Computed values

According to HSE06, RbLi2I2Br (P-4m2, No. 115) has a computed energy gap of 4.87 eV. According to HSE06, Ge2TeI2 (R-3m, No. 166) has a computed energy gap of 1.64 eV. According to HSE06, SbSiTe3 (R-3, No. 148) has a computed energy gap of 1.14 eV. Experimentally, it has a band gap of 0.6 eV (powder, optical absorption edge). At the HSE06 level, Pb2HfGeO6 (R3m, No. 160) shows a computed energy gap of 3.89 eV. At the LDA level, lithium superoxide (R-3m, No. 166) shows a computed energy gap of 0.00 eV. According to optB86b-vdW, boron monoselenide (R-3m, No. 166) has a computed energy gap of 1.74 eV. According to r2SCAN, TiV5B8 (P-4m2, No. 115) has a computed energy gap of 0.00 eV. According to HSE06, Re4PS8Br2 (P-1, No. 2) has a computed energy gap of 1.92 eV. At the HSE06 level, NaSi3As3 (Cmc21, No. 36) shows a computed energy gap of 1.51 eV. According to r2SCAN+rVV10, Cd4SnGe2SiAs8 (P-4, No. 81) has a computed energy gap of 0.33 eV. According to HSE06, RaPo (Fm-3m) has a computed energy gap of 2.14 eV. According to r2SCAN+rVV10, BaV2O6 (Pbam) has a computed energy gap of 2.19 eV.